Simulation summary

Ga2AlAs3 in Imm2, (100) surface, 8.1 Å film by rSCAN → ionisation energy 5.44 eV
NaYS2 in R-3m, (11-20) surface, 5.9 Å film by GGA-PBE → ionisation energy 4.52 eV
rock-salt LiCl (110) surface, 9.0 Å thick by HSE06 → ionisation energy 7.50 eV
zinc-blende GaP in F-43m, (110) surface, 7.8 Å film by PBEsol+D3(BJ) → ionisation energy 5.38 eV [measured: ionisation energy = 5.98 eV (single crystal, (110) face, 1x1 surface)]
CdCl2 in R-3m, atomically thin sheet, 1 layer thick by revPBE+D3(BJ) → ionisation energy 8.03 eV
MoWS2Te2 in Cm, atomically thin sheet, 1 layer thick by HSE06@PBE → ionisation energy 5.16 eV
ilmenite-type ZnTiO3 in R-3, (11-20) surface, 7.6 Å film by GGA-PBEsol → ionisation energy 6.97 eV
Pt2SnS3Se3 in Cm, atomically thin sheet, 2-layer stack by HSE06@PBE (remark: doubtful) → ionisation energy 5.92 eV
C in Fd-3m, (111) surface, 18.6 Å film, hydrogen-capped by r²SCAN → ionisation energy 3.48 eV
ScInN2 in P4/mmm, (110) surface, 11.4 Å film by GGA-PBE → ionisation energy 3.76 eV
Ga2SeS in P63mc, sheet, 2 layers by r2SCAN+rVV10 (remark: doubtful) → ionisation energy 5.75 eV
NbVO4 (010) surface in P21/c, 4.7 Å thick by GGA-PBE → ionisation energy 5.04 eV
BCT-ZnO (100) surface, 5.5 Å thick by HSE06@PBE → ionisation energy 6.96 eV [measured: ZnO (P63mc): ionisation energy = 8 eV (approximate)]
InGaAl2N4 in I-4, (100) surface, 4.5 Å film by PBE0@PBE → ionisation energy 5.48 eV
4H-SnS2, atomically thin sheet, 2-layer stack by LDA → ionisation energy 6.93 eV [measured: SnS2 (P-3m1): ionisation energy = 6.54 eV]
SnGeSb4Te8 in P2/m, sheet, 1 layer by r²SCAN → ionisation energy 4.82 eV
GaAlN2 in Pmn21, (100) surface, 6.3 Å film by LDA → ionisation energy 6.14 eV
CaF2 in Pnma, (001) surface, 10.4 Å film by PBE0@PBE → ionisation energy 9.92 eV [measured: CaF2 (Fm-3m): ionisation energy = 11.96 eV (printed as work function, Fermi energy plus half the gap)]
In2GaAlN4 in Cm, (010) surface, 8.4 Å film by HSE06@PBE → ionisation energy 6.17 eV
Ga3PAs2 (100) surface in Imm2, 6.0 Å thick by r2SCAN+D3(BJ)-ATM → ionisation energy 5.38 eV
SnSSe in P63mc, atomically thin sheet, 4-layer stack by LDA (remark: doubtful) → ionisation energy 6.77 eV
InS in P-6m2, atomically thin sheet, 4-layer stack by PBE+D3(BJ) → ionisation energy 5.87 eV
MoWSeTe3 in P21/m, atomically thin sheet, 1 layer thick by rev-vdW-DF2 (remark: doubtful) → ionisation energy 4.94 eV
ZrHfO4 (010) surface in P21/m, 5.4 Å thick by HSE06 (remark: doubtful: the cell's symmetry or starting geometry may have kept it from a lower structure) → ionisation energy 6.13 eV
alpha-GeSe in Pnma, atomically thin sheet, 1 layer thick by GGA-PBE → ionisation energy 4.50 eV [measured: GeSe (orthorhombic (GeS-type, Pnma)): ionisation energy = 5.47 eV (photoemission)]
ZrSSe in P63mc, atomically thin sheet, 4-layer stack by GGA-PBE (remark: doubtful) → ionisation energy 5.77 eV
W3S5Te in Cm, atomically thin sheet, 1 layer thick by revPBE (remark: doubtful) → ionisation energy 4.97 eV
Ti2LaKO6 (100) surface in I-42m, 5.5 Å thick by GGA-PBEsol → ionisation energy 5.13 eV
K2PtC2 in P-3m1, (11-20) surface, 5.1 Å film by GGA-PBEsol → ionisation energy 1.42 eV
Bi2Sb2SeS3Te2, atomically thin sheet by WC → ionisation energy 5.94 eV
HgCdSTe in R3m, (11-20) surface, 6.7 Å film by GGA-PBEsol → ionisation energy 5.35 eV
YScInN3, (010) film, about 7 Å thick (on the ordered crystal's own axes) by HSE06 → ionisation energy 4.47 eV